Simulation summary

When β-Si3N4 [P63/m, #176] is calculated with MACE-MPA-0 (machine-learned potential), the formation energy from the elements is -1.2 eV/atom. When Si3N4 (P63/m) is measured, the formation enthalpy is -828 kJ/mol (powder, 298.15 K, fluorine combustion calorimetry).
We ran HSE06 hybrid DFT on AlTi4CN2 [P63/mmc, #194] and found that its N(E) within ~0.4 eV of E_F is 0.292 states/eV per atom.
When the (11-20) surface of Ba2NH [P-3m1, #164] (9.6 Å thick film) is calculated with HSE06 hybrid DFT, the electron affinity (EA) is 1.0 eV.
When a neutral missing gold atom (VAu) in Au2RhY [P4/mmm, #123] (cell size N_atoms = 32) is calculated with r2SCAN meta-GGA, the N(E) within ~0.4 eV of E_F is 0.172 states/eV per atom.
We ran r2SCAN meta-GGA on the (100) surface of Rh2LaSi2N [I4/mmm, #139] (6.0 Å thick film) and found that its average nearest-neighbor distance is 2.082 angstrom, its slab thickness between the outermost nuclei is 4.140 angstrom and its separation of the closest pair of atoms is 1.721 angstrom.
We ran PET-OMAD-S (machine-learned potential) on CdNa2Br2Cl2 [Cmmm, #65] and found that its formation energy from the elements is -1.5 eV/atom.
When a sodium substitutional on lithium (NaLi) (site 1 of 2) in IrLi3O4 [P-1, #2] (1 out of 18) is calculated with MS0, the net μ_spin per cell is 0.000 μ_B and the largest atomic spin magnetic moment is 1.106 μ_B.
We ran r2SCAN meta-GGA on a calcium substitutional on yttrium (CaY) in YRbO2 [R-3m, #166] (1 out of 7) and found that its net μ_spin per cell is 0.993 μ_B and its largest atomic spin magnetic moment is 0.067 μ_B.